First-principles data

Experimentally, F2Sr (Fm-3m) has a zone-centre TO phonon of 219 cm⁻¹ (fluorite, 298 K). PBE+D3 predicts that fluorite-type F₂Sr has a transverse optical phonon frequency at the Γ point of 206 cm-1.
revPBE predicts that monoclinic LiO₈V₃ (P2₁/m) has a maximum phonon frequency at Γ with the non-analytical term correction of 1023 cm-1.
Experiment gives Ag8Se6Sn (Pmn21) a band gap of 0.82 eV. OFR2 predicts that orthorhombic Ag₈Se₆Sn has a theoretical minimum direct energy gap of 0.13 eV.
As measured, AsIn (F-43m) has a volume of 27.79 Å³/atom (diffraction). BEEF-vdW predicts that AsIn has an average volume per atom of 30.2 Å3/atom.
In the lab, MnNi2Sn (Fm-3m) shows a = 6.05 Å (L2_1 Heusler). OFR2 predicts that full-Heusler MnNi₂Sn has an a-axis length of 5.978 Å.
Measurements on CdMoO6Te (P-421m) find a = 5.284, c = 9.059 Å (powder X-ray diffraction). PBE0 gives tetragonal CdMoO₆Te (P-42₁m) an a-axis length of 5.279 Å and a length of lattice vector c of 9.355 Å.
Experimentally, OSr (Fm-3m) has a C44 of 59.5 GPa (single crystal, 200 K). optB86b-vdW gives NaCl-type OSr an elastic stiffness coefficient c33 of 183 GPa, an elastic stiffness coefficient c44 of 53.4 GPa and an elastic stiffness coefficient c66 of 53.4 GPa.
r2SCAN+D4 predicts that CoP3 (Im-3) has a polycrystalline shear modulus G of 133 GPa, an E_iso of 314 GPa, an isotropic Poisson ratio ν of 0.178, an elastic stiffness coefficient c11 of 352 GPa, an elastic stiffness coefficient c12 of 67.8 GPa and an elastic stiffness coefficient c13 of 67.8 GPa.